SiBr3 (C2/m): calculated and measured properties

Volume
- calculated, LDA: 30.57 Å³/atom
- calculated, r²SCAN+D4: 34.13 Å³/atom
- calculated, rev-vdW-DF2: 33.06 Å³/atom
- calculated, r²SCAN+rVV10: 33.05 Å³/atom
- calculated, r²SCAN+D3(BJ): 33.54 Å³/atom
- calculated, SevenNet-l3i5+D3(BJ) (machine-learned potential): 33.73 Å³/atom
- calculated, CHGNet 0.3.0+D3(BJ) (machine-learned potential): 31.38 Å³/atom
- expt.: 33.76 Å³/atom (173 K, diffraction)